{"formula": "Sn5S4Te", "sg": "No. 166", "xc": "r2SCAN+rVV10", "formation energy [eV/atom]": -0.43}
{"formula": "alpha-ZnP2", "sg": "P43212", "case": "+3% biaxial strain in the (001) plane", "xc": "PBEsol", "cell volume per atom [A^3/atom]": 20.0, "expt.": "unstrained ZnP2 (P43212): volume = 19.82 Å³/atom (diffraction)"}
{"formula": "ZnAlPS", "sg": "No. 160", "case": "+1% (10-10) biaxial strain", "xc": "PBEsol", "cell volume per atom [A^3/atom]": 20.0}
{"formula": "PtAu5", "sg": "C2/m", "case": "at 12 GPa", "xc": "PBEsol", "DOS within ~0.2 eV of EF [states/eV per atom]": 0.340}
{"formula": "MgAl3", "sg": "No. 221", "case": "keeping the MgGa3 lattice", "xc": "PBEsol+SOC", "DOS within ~0.2 eV of EF [states/eV per atom]": 0.349}
{"formula": "SnSi4", "sg": "No. 119", "xc": "PET-OMat-S (machine-learned potential)", "remark": "without LO-TO splitting", "highest phonon wavenumber at q = 0 (without LO–TO splitting) [cm⁻¹]": 463}
{"formula": "Ir4P4TeSe3", "sg": "R3", "xc": "HSE06", "remark": "without LO-TO splitting", "highest phonon wavenumber at q = 0 (without LO–TO splitting) [cm⁻¹]": 432}
{"formula": "Rh2CdIn3", "sg": "No. 69", "xc": "PBEsol", "cell volume per atom [A^3/atom]": 20.6}